{"compound": "GaAl2P2As", "space_group": "I-4m2, tetragonal", "method": "LDA", "elastic stiffness constant C13 [GPa]": 62.53, "elastic stiffness constant C33 [GPa]": 128.8, "elastic stiffness constant C44 [GPa]": 60.82, "Voigt-Reuss-Hill Poisson ratio ν_VRH": 0.263, "empirically estimated Vickers hardness [GPa]": 7.205, "polycrystalline longitudinal sound velocity [km/s]": 6.501}
{"compound": "ZnGeN2", "space_group": "R-3m", "system": "+1.2% biaxial strain in the (0001) plane", "method": "PBEsol", "elastic stiffness constant C13 [GPa]": 87.48, "elastic stiffness constant C33 [GPa]": 397.6, "elastic stiffness constant C44 [GPa]": 49.45, "strain-induced change in total energy [meV atom⁻¹]": 3.867, "average in-plane stress (tensile positive) [GPa]": 6.043, "Voigt-Reuss-Hill Poisson ratio ν_VRH": 0.299}
{"compound": "YGaN2", "space_group": "P-4m2, tetragonal", "system": "-1% (001) biaxial strain", "method": "PBEsol", "elastic stiffness constant C13 [GPa]": 121.7, "elastic stiffness constant C33 [GPa]": 189.8, "elastic stiffness constant C44 [GPa]": 20.67, "strain-induced change in total energy [meV atom⁻¹]": 1.351, "average in-plane stress (tensile positive) [GPa]": -1.387, "Voigt-Reuss-Hill Poisson ratio ν_VRH": 0.401}
{"compound": "wurtzite BP", "observed": "BP (F-43m): Poisson's ratio 0.19; BP (sphalerite, F-43m): microindentation hardness 37 GPa (low-temperature form)", "method": "PBEsol", "elastic stiffness constant C13 [GPa]": 28.32, "elastic stiffness constant C33 [GPa]": 464.4, "elastic stiffness constant C44 [GPa]": 133.7, "Voigt-Reuss-Hill Poisson ratio ν_VRH": 0.135, "empirically estimated Vickers hardness [GPa]": 24.72, "polycrystalline longitudinal sound velocity [km/s]": 11.37}
{"compound": "BaAlGe", "space_group": "P-6m2, hexagonal", "method": "PBEsol", "elastic stiffness constant C13 [GPa]": 23.05, "elastic stiffness constant C33 [GPa]": 70.01, "elastic stiffness constant C44 [GPa]": 36.87, "Drude plasma energy ħω_p averaged over directions [eV]": 3.467, "ω_p (basal plane) [eV]": 3.870, "c-axis Drude plasma frequency [eV]": 2.470}
{"compound": "WGeTi", "space_group": "I4mm, tetragonal", "method": "PBEsol", "elastic stiffness constant C13 [GPa]": 123.1, "elastic stiffness constant C33 [GPa]": 375.8, "elastic stiffness constant C44 [GPa]": 99.64, "Drude plasma energy ħω_p averaged over directions [eV]": 3.345, "ω_p (basal plane) [eV]": 3.058, "c-axis Drude plasma frequency [eV]": 3.855}
{"compound": "Ga2AlP2As", "space_group": "I-4m2, tetragonal", "method": "PBEsol", "elastic stiffness constant C13 [GPa]": 58.33, "elastic stiffness constant C33 [GPa]": 122.1, "elastic stiffness constant C44 [GPa]": 60.12, "Voigt-Reuss-Hill Poisson ratio ν_VRH": 0.254, "empirically estimated Vickers hardness [GPa]": 7.134, "polycrystalline longitudinal sound velocity [km/s]": 5.994}
{"compound": "rutile-type SiO2", "system": "under 4 GPa", "observed": "SiO2 (P42/mnm) at ambient pressure: C44 258 GPa (single crystal, Brillouin scattering), Poisson's ratio 0.217 (single crystal, Hill average of measured single-crystal constants); SiO2 (stishovite (rutile structure), P42/mnm) at ambient pressure: C13 203 GPa (298 K), C33 776 GPa (298 K); SiO2 (stishovite, P42/mnm) at ambient pressure: longitudinal speed of sound 11.771 km/s (single crystal, 298 K, Hill average from single-crystal constants, Brillouin scattering), transverse speed of sound 7.405 km/s (single crystal, 298 K, Hill average from single-crystal constants, Brillouin scattering)", "method": "PBEsol", "elastic stiffness constant C13 [GPa]": 197.0, "elastic stiffness constant C33 [GPa]": 737.4, "elastic stiffness constant C44 [GPa]": 247.6, "Voigt-Reuss-Hill Poisson ratio ν_VRH": 0.220, "polycrystalline longitudinal sound velocity [km/s]": 11.83, "isotropic aggregate V_S [km/s]": 7.090}